Simulation summary

Formula; Space group; Functional; Result; expt.
orthorhombic Cs4Ge(P2Se6)2; Pca2_1; optB88-vdW; "a 14.371 Å; lattice parameter b 7.555 Å; length of lattice vector c 24.777 Å"; a = 14.327, b = 7.62, c = 24.63 Å (293 K, diffraction, on the paper's own axes)
diamond-cubic Ge; Fd-3m; r2SCAN0; a 5.639 Å; a = 5.657 Å (fcc lattice)
double perovskite Cs2TlAgBr6; -; r2SCAN-L; mean atomic volume 34.9 Å³/atom; -
hexagonal Mn3Sn; P6_3/mmc; BEEF-vdW; "a 5.598 Å; length of lattice vector c 4.512 Å"; a = 5.66, c = 4.53 Å (hexagonal DO19)
spinel Fe2GeO4; -; optB86b-vdW; magnetization M 1.14 μ_B/atom; -
NaCl-type LaS; -; r2SCAN; a 5.887 Å; a = 5.857 Å (rocksalt, powder XRD)
Ir3Ge7-type Mo3Sb7; -; PBE+D3; ΔH_f -0.06 eV atom⁻¹; -
orthorhombic La3Ni; Pnma; HSE06+D3; "a 6.919 Å; lattice parameter b 9.930 Å; length of lattice vector c 6.511 Å"; -